First-principles data

r2SCAN predicts that Zr2TiO6 (P2/c) has an enthalpy of formation of -3.6 eV/atom.
the RPA on formation and cohesion (on r²SCAN's orbitals) predicts that Hf2Sc6H15 (No. 44) has a formation energy in the random phase approximation of -0.62 eV/atom and an atomisation energy per atom within the random phase approximation (RPA) of 3.72 eV/atom.
r2SCAN predicts that cubic perovskite ZrBaO3 has a calculated electronic band gap of 3.7 eV. Experiment gives it a band gap of 4.8 eV (cubic perovskite, powder, UV-visible spectroscopy).
r2SCAN predicts that MoCu4O5 (No. 129) has an enthalpy of formation of -1.0 eV/atom.